Simulation summary

Task: estimate the PET-OMat-S (machine-learned potential) result for RuCoGa₂ (space group P4/mmm, #123).
Answer: Voigt–Reuss–Hill shear modulus 77.26 GPa, Hill Young's modulus E_H 202.5 GPa, elastic stiffness c11 255.5 GPa, elastic stiffness c12 136.7 GPa, elastic stiffness c13 134.6 GPa and elastic stiffness c33 280.2 GPa

Task: estimate the PW91 result for cubic CsCdCl₃.
Answer: Voigt–Reuss–Hill shear modulus 14.25 GPa, Hill Young's modulus E_H 36.97 GPa, elastic stiffness c11 53.77 GPa, elastic stiffness c12 18.76 GPa and elastic stiffness c44 12.41 GPa

Q: What does PET-OMAD-S (machine-learned potential) give for LiAlPI (space group R3m, #160)?
A: The Voigt–Reuss–Hill shear modulus is 8.60 GPa, the Hill Young's modulus E_H is 22.61 GPa, the elastic stiffness c11 is 39.42 GPa, the elastic stiffness c12 is 26.53 GPa, the elastic stiffness c13 is 4.58 GPa and the elastic stiffness c33 is 37.18 GPa.

Task: estimate the SevenNet-0 (machine-learned potential) result for Pd₂GeSi (space group Pmc2₁, #26).
Answer: Voigt–Reuss–Hill shear modulus 22.49 GPa and Hill Young's modulus E_H 63.60 GPa

Task: estimate the MACE-MPA-0+D3(BJ) (machine-learned potential) result for CuAu-ordered AgInSe₂ (space group P4̄m2, #115).
Answer: Voigt–Reuss–Hill shear modulus 8.45 GPa, Hill Young's modulus E_H 23.93 GPa, elastic stiffness c11 64.75 GPa, elastic stiffness c12 29.72 GPa, elastic stiffness c13 44.25 GPa and elastic stiffness c33 60.75 GPa

Q: What does MACE-MPA-0 (machine-learned potential) give for PbSnHf₂O₆ (space group P4/mmm, #123)?
A: The Voigt–Reuss–Hill shear modulus is 77.33 GPa, the Hill Young's modulus E_H is 201.6 GPa, the elastic stiffness c11 is 319.3 GPa, the elastic stiffness c12 is 95.78 GPa, the elastic stiffness c13 is 97.04 GPa and the elastic stiffness c33 is 319.9 GPa.

Task: estimate the PET-MAD-S 1.6+D3(BJ) (machine-learned potential) result for In₄As₃Sb (space group Amm2, #38).
Answer: Voigt–Reuss–Hill shear modulus 21.98 GPa, Hill Young's modulus E_H 57.97 GPa, Poisson's ratio (Hill) 0.319, empirical-model Hv 3.319 GPa, longitudinal sound speed in the polycrystalline material 3.818 km/s and speed of sound (shear waves, polycrystal) 1.970 km/s

Task: estimate the SevenNet-0 (machine-learned potential) result for Ti2CN (space group P4/mmm).
Answer: Voigt–Reuss–Hill shear modulus 159.2 GPa, Hill Young's modulus E_H 398.3 GPa, elastic stiffness c11 475.9 GPa, elastic stiffness c12 196.3 GPa, elastic stiffness c13 128.3 GPa and elastic stiffness c33 539.0 GPa
When Ti2CN (alloy, Fm-3m) is measured, the Young's modulus is 430 GPa (sound velocity).

Q: What does MACE-MPA-0 (machine-learned potential) give for Ga4PSb2As (space group Pm)?
A: The Voigt–Reuss–Hill shear modulus is 29.63 GPa, the Hill Young's modulus E_H is 75.53 GPa, the Poisson's ratio (Hill) is 0.275, the empirical-model Hv is 4.474 GPa, the longitudinal sound speed in the polycrystalline material is 4.336 km/s and the speed of sound (shear waves, polycrystal) is 2.417 km/s.

Task: estimate the MACE-MPA-0 (machine-learned potential) result for LiAlTe₂ (space group R3m, #160).
Answer: Voigt–Reuss–Hill shear modulus 11.63 GPa, Hill Young's modulus E_H 30.75 GPa, elastic stiffness c11 45.80 GPa, elastic stiffness c12 22.46 GPa, elastic stiffness c13 17.00 GPa and elastic stiffness c33 55.09 GPa

Q: What does MACE-MPA-0 (machine-learned potential) give for Li₃Zn (space group Fm3̄m, #225)?
A: The Voigt–Reuss–Hill shear modulus is 7.87 GPa, the Hill Young's modulus E_H is 20.72 GPa, the elastic stiffness c11 is 20.18 GPa, the elastic stiffness c12 is 18.15 GPa, the elastic stiffness c44 is 21.59 GPa and the Poisson's ratio (Hill) is 0.317.

Q: What does SevenNet-l3i5 (machine-learned potential) give for Mn₃Ni₃SbP₂ (space group P6̄, #174)?
A: The Voigt–Reuss–Hill shear modulus is 48.36 GPa, the Hill Young's modulus E_H is 131.0 GPa, the elastic stiffness c11 is 215.5 GPa, the elastic stiffness c12 is 121.3 GPa, the elastic stiffness c13 is 120.1 GPa and the elastic stiffness c33 is 198.2 GPa.